First-principles data

| crystal | space group | case | observed | theory | volume [Å^3/atom] |
|---|---|---|---|---|---|
| In₃Ga₃Sb₂P₄ | Cm | - | - | DFT-PBEsol | 25.2 |
| CdAlPS | R3m | - | - | DFT (LDA) | 21.6 |
| Ag₃IrAu₂ | P4/mmm | - | - | BEEF-vdW | 17.7 |
| SrAlGaS₂Se₂ | Ama2 | - | - | DFT-r2SCAN | 25.5 |
| ZnN₆ | C2 | - | - | PET-MAD-S 1.6 (machine-learned potential) | 14.4 |
| La2CdCuSi2 | P-6m2 | - | - | DFT-r2SCAN | 23.4 |
| Ca₂Rh₃Pd | R-3m | - | - | DFT-HSE06 | 17.8 |
| K₂HOCl | P2₁/m | - | - | DFT-r2SCAN | 21.0 |
| Mg₂LaHgP₃ | P6₃/mmc | - | - | DFT-PBEsol | 23.5 |
| WPtCu | P4/nmm | biaxially strained by -1% in the (110) plane | - | DFT-HSE06 | 14.1 |
| B₃Al₄P₃As₄ | R3m | - | - | DFT-r2SCAN | 18.0 |
| Cs2Sr2PBi | P4mm | +3% biaxial strain in the (100) plane | - | DFT-r2SCAN | 46.7 |
| InGaTe | P3m1 | - | - | vdW-DF3-opt2 | 28.1 |
| Zn₆TiO₈ | Fm-3m | - | - | rigid-ion Morse (force field) | 9.9 |
| Cd₆Te₅Se | Cm | biaxially strained by +0.75% in the (010) plane | - | bond-order (force field) | 33.2 |
| Li3YP2 | P-3m1 | - | - | WC | 15.8 |
| NbW₂Au₃ | P4/mmm | - | - | PET-OMat-S (machine-learned potential) | 17.0 |
| Ba₂AgAuSb₂ | Pc | +1% [100] uniaxial strain | - | SevenNet-0 (machine-learned potential) | 32.8 |
| Y₂Ga₃Al₃ | Pmmm | - | - | r²SCAN+SOC | 19.0 |
| BaCu₂O₄ | I4₁/a | - | - | PET-OMat-S (machine-learned potential) | 13.8 |
| Ta₂RhCo | P4/mmm | - | - | DFT (LDA) | 14.2 |
| GaTaO4 | Cmmm | - | - | vdW-DF2 | 11.8 |
| Mg₂ZrCu₄Ge | P4/mmm | - | - | DFT-HSE06 | 15.7 |
| ZnWO4 | P2/c | -2% uniaxial strain along [010] | unstrained ZnWO4 (P2/c): volume = 11.03 Å³/atom (diffraction) | DFT (LDA) | 10.6 |
| InTaF₆ | R-3m | - | - | SevenNet-l3i5 (machine-learned potential) | 18.2 |
| BaCaMgTe₃ | Cmcm | biaxially strained by +1.5% in the (100) plane | - | vdW-DF3-opt2 | 34.4 |
| V₅Si | Cmmm | external pressure of 1.5 GPa | - | DFT-r2SCAN | 12.9 |
| Sr₂SSe | P4/mmm | - | - | DFT-PBEsol | 28.2 |
| Fe4Al3 | I4/mmm | +3% uniaxial strain along [001] | - | DFT-r2SCAN | 12.8 |
| L10 FePt | P4/mmm | - | volume = 13.80 Å³/atom (diffraction) | OFR2 | 13.5 |
| MgTiPtPd | F-43m | - | - | SOGGA11 | 16.0 |
| CaZnOSe | P6₃mc | - | - | SevenNet-0+D3(BJ) (machine-learned potential) | 18.5 |